Q: What does r2SCAN+U give for K2MnO3 in Cmcm?
A: The atomic volume is 16.7 Å^3/atom.

Q: What does r2SCAN+rVV10 give for MnCd₂I₆ in P3̄1m?
A: The atomic volume is 35.1 Å^3/atom.

Q: What does r2SCAN+D4 give for B2H6 in Cmce?
A: The atomic volume is 9.6 Å^3/atom.
When B2H6 (P21/c) is measured, the volume is 9.92 Å³/atom (diffraction).

Q: What does HSE06 give for zinc manganite in I4₁/amd?
A: The atomic volume is 10.8 Å^3/atom.
As measured, it has a volume of 10.80 Å³/atom (diffraction).

Task: estimate the r2SCAN+U result for V₄CaO₉ in P4/n.
Answer: atomic volume 12.3 Å^3/atom
In experiments on it, the volume is 12.42 Å³/atom (diffraction).

Q: What does r2SCAN give for barium hydride in P4₂/mnm?
A: The atomic volume is 25.2 Å^3/atom.
When BaH2 (Pnma) is measured, the volume is 18.54 Å³/atom (diffraction).

Task: estimate the PBE result for Heusler SnNbRu₂.
Answer: atomic volume 16.3 Å^3/atom

Q: What does r2SCAN give for ZnPt₂Rh₆W in P4/mmm?
A: The atomic volume is 14.2 Å^3/atom.